DFT results

Formula  Space group  System  Method  Remark  Result  experimental value
Bi$_{2}$Se$_{2}$S  R$\bar{3}$m, no. 166  -  rev-vdW-DF2  without spin-orbit coupling  calculated bandgap 0.20 eV  -
Ru$_{2}$ZrMg (210) surface  Fm$\bar{3}$m, no. 225  -  DFT (r2SCAN)  -  γ$_{surf}$ 2.12 J m⁻²  -
HoReB4  Pbam  -  DFT (r2SCAN)  -  shear modulus μ 206 GPa; Young's modulus of elasticity 483 GPa  -
SnPb$_{2}$O$_{4}$ (111) surface  P4$_{2}$/mbc, no. 135  -  DFT (r2SCAN)  -  γ$_{surf}$ 0.69 J m⁻²  -
Cu$_{3}$Ba$_{2}$Si (10$\bar{1}$1) surface  P6/mmm, no. 191  -  DFT (r2SCAN)  -  work function 2.25 eV  -
Ga$_{3}$Ag$_{7}$Mg$_{2}$ (11$\bar{2}$0) surface  P$\bar{3}$m1, no. 164  -  RPBE  on (11−20), nearest to Ag and Ga  activation barrier E$_{a}$ for dissociating gaseous CO$_{2}$ on the surface, calculated with the RPBE functional 1.27 eV; CO$_{2}$ dissociation TS energy (RPBE) 1.27 eV; final-state energy E$_{FS}$ for CO$_{2}$ dissociation (adjacent fragments, RPBE) 0.90 eV  -
Fe$_{2}$Zr$_{3}$Ge$_{2}$Si (130) surface  Cmcm, no. 63  -  DFT (r2SCAN)  -  γ$_{surf}$ 1.56 J m⁻²  -
GeSi$_{2}$P$_{3}$  P4/m, no. 83  -  hybrid DFT (HSE06)  -  calculated bandgap 1.80 eV  -
Cu$_{2}$Bi$_{2}$Pb$_{2}$O$_{4}$TeSe  P4mm, no. 99  -  hybrid DFT (HSE06)  -  calculated smallest direct gap 0.98 eV  -
Al$_{3}$Sc$_{2}$Bi$_{3}$O$_{12}$  Ia$\bar{3}$d, no. 230  -  hybrid DFT (HSE06)  -  calculated bandgap 4.60 eV  -
Ta$_{2}$CTe$_{2}$  P$\bar{3}$m1, no. 164  -  rev-vdW-DF2  -  mass per unit volume 10.66 g/cm^3; ΔE vs. competing phases -9 meV atom⁻¹; N(E$_{F}$) 0.17 per eV per atom  -
HfGe  P2$_{1}$3, no. 198  -  DFT (r2SCAN)  -  V/N 18.9 Å³/atom  -
ScNi3  P41212  elements: metals  DFT (r2SCAN)  -  lowest E$_{f}$ (antisite pair) 0.11 eV  -
BiNaS$_{2}$  Fd$\bar{3}$m, no. 227  -  DFT (r2SCAN)  -  optical dielectric constant calculated with r2SCAN 7.67  -
ordered CdTe$_{0.5}$Se$_{0.5}$  Pna2$_{1}$, no. 33  -  hybrid DFT (HSE06)  -  V/N 32.0 Å³/atom  -
FeCo$_{2}$N$_{3}$ (100) surface  Imm2, no. 44  slab: large  DFT (r2SCAN)  -  E$_{ads}$ of COOH (r2SCAN) -1.61 eV; E$_{ads}$ of HCOO (r2SCAN) -1.76 eV; adsorption energy of COOH relative to that of HCOO at the r²SCAN level 0.15 eV  -
Sc$_{2}$CSe  P6$_{3}$/mmc, no. 194  He$_\text{i}$  DFT (r2SCAN)  -  binding energy for single-He insertion -2.22 eV; relaxation volume of one He interstitial 5.7 Å³; change in total magnetic moment of the cell on adding one He atom 0.00 Bohr magnetons  -
Zr$_{3}$N$_{4}$  C2/c, no. 15  -  DFT (r2SCAN)  -  V/N 13.6 Å³/atom  Zr3N4 (I-43d): volume 10.94 Å³/atom (diffraction)
CO$_{2}$  R$\bar{3}$c, no. 167  -  r²SCAN+rVV10  -  calculated bandgap 7.28 eV  -
TaPt3  Pmmn  (011) surface  DFT (r2SCAN)  -  work function 5.04 eV  -
Sn$_{4}$Ti$_{9}$C$_{6}$ (0001) surface  P$\bar{3}$m1, no. 164  -  DFT (r2SCAN)  -  γ$_{surf}$ 0.64 J m⁻²  -
MgCa$_{2}$Te$_{3}$  P6$_{3}$/mcm, no. 193  -  r²SCAN+rVV10  -  V/N 30.1 Å³/atom  -
La2BiO2  Cmme  (103) surface  DFT (r2SCAN)  -  γ$_{surf}$ 0.71 J m⁻²  -
Zn$_{4}$Ni$_{12}$N$_{3}$  Im$\bar{3}$m, no. 229  -  DFT (r2SCAN)  -  mass per unit volume 8.44 g/cm^3; ΔE vs. competing phases 8 meV atom⁻¹; cohesive energy 4.17 eV/atom; N(E$_{F}$) 0.62 per eV per atom  -